Sm$_{2}$YCdZn$_{4}$ (#166), uniaxial strain ∥ [0001]: -2% by PET-OMat-S (machine-learned potential) → atomic volume 22.2 Å^3/atom
ordered ZrSe$_{1.5}$Te$_{0.5}$ (#8), (100) in-plane biaxial strain of -1% by PBE+D3(BJ) → atomic volume 25.1 Å^3/atom
AuCuSn$_{2}$ (#187), (0001) in-plane biaxial strain of -0.8% by PBE → atomic volume 21.3 Å^3/atom
Ba3NiGaO6 (R-3c) by PBE+U → atomic volume 15.1 Å^3/atom
CoPd (#65), uniaxial strain ∥ [001]: -2% by EAM (force field) → atomic volume 13.1 Å^3/atom
Ni$_{3}$P (#221) by PET-OMat-S (machine-learned potential) → atomic volume 10.6 Å^3/atom [measured: Ni3P (I-4): volume = 10.98 Å³/atom (diffraction)]
SrRu$_{2}$As$_{2}$ (#139) by r2SCAN → atomic volume 19.9 Å^3/atom
SnZr$_{2}$WSe$_{8}$ (#156) by GFN1-xTB (tight binding) (remark: doubtful: it relaxed to a cell whose proportions differ from the given one's by over 8%) → atomic volume 21.8 Å^3/atom